Within r²SCAN, Ba1 Pb1 Rh2 Sb1 (I4mm) is found to have an energy of formation of -0.6 eV/atom.
Within r²SCAN, Co9 Cu2 O11 (P-1) is found to have an energy of formation of -1.0 eV/atom.
Br1 C1 Th1 (P2_1/c) was studied in r²SCAN+rVV10, where its energy of formation equals -1.3 eV/atom.
Within r²SCAN+U, Al1 Mo1 O3 (R-3) is found to have an energy of formation of -2.6 eV/atom.
NaMnI4 (Cc) was studied in r²SCAN, where its energy of formation equals -0.8 eV/atom.
dicobalt phosphide (Co2P) (Amm2) was studied in r²SCAN+rVV10, where its energy of formation equals -0.4 eV/atom. Experimentally, Co2P (rhomb, Pnma) has a formation enthalpy of -187.4 kJ/mol, or -0.6474 eV/atom (298 K).
Ni2SiAs (P21/m) was studied in GGA-PBE, where its energy of formation equals -0.4 eV/atom.
Within r²SCAN+rVV10, antimony telluroiodide (SbTeI) (P6_3mc) is found to have an energy of formation of -0.3 eV/atom. Experiment gives SbTeI (C2/m) a formation enthalpy of -55.9 kJ/mol (at 298 K, by electromotive force measurements).